Relaxed structures from a DFT study of interstitial Mg in As2Te3 (C2/m)

They can include metastable forms and reference structures, such as a clean host or a free molecule. Learned potentials proposed many of the starting structures, and made any amorphous part.

A periodic cell (As20MgTe30, charge +2), relaxed in r2SCAN+rVV10:
51
Lattice="-0.8559 0 9.9521 7.3066 -10.0542 0.0239 7.3066 10.0542 0.0239" pbc="T T T"
Te 5.375 -1.932 0.416
Te 5.43 2.058 0.356
Te 5.429 6.006 0.378
Te 5.285 -6.029 0.496
Te 12.639 -0.043 0.455
As 9.929 4.039 1.118
As 2.733 -1.844 1.436
As 2.92 2.105 1.431
As 10.22 -4.074 1.482
As 9.946 -0.144 1.47
Te 7.607 -4.034 2.844
Te 7.44 -0.008 2.776
Te 7.492 8.043 2.795
Te 7.61 -8.052 2.856
Te 7.489 4.05 3.021
As 5.253 -6.073 3.179
Te 3.68 -0.087 3.441
Te 3.77 4.028 3.375
Te 3.78 -3.864 3.515
Te 10.928 -1.92 3.472
Te 11.038 1.846 3.562
As 8.409 -1.921 4.287
As 1.177 -0.076 4.285
As 8.638 -6.026 4.369
As 8.604 5.928 4.513
As 8.659 2.319 4.662
As 5.395 -1.933 5.806
As 12.695 -0.058 5.842
As 5.217 2.029 5.773
As 5.226 6.048 5.781
Mg 5.016 -6.02 5.974
Te 9.6 4.062 6.483
Te 10.042 -3.971 6.649
Te 2.728 1.992 6.629
Te 2.837 -2.001 6.659
Te 10.134 -0.02 6.703
Te 6.364 -8.128 7.215
Te 6.363 -3.919 7.217
Te 6.271 0.099 7.309
Te 6.104 4.034 7.318
Te 6.28 7.97 7.322
As 3.531 4.058 8.516
As 3.628 -3.693 8.617
As 3.598 0.104 8.635
As 10.898 1.71 8.64
As 10.915 -2.074 8.699
Te 1.013 0.073 9.648
Te 8.3 1.967 9.57
Te 8.32 6.093 9.558
Te 8.319 -2.074 9.667
Te 8.304 -6.022 9.775
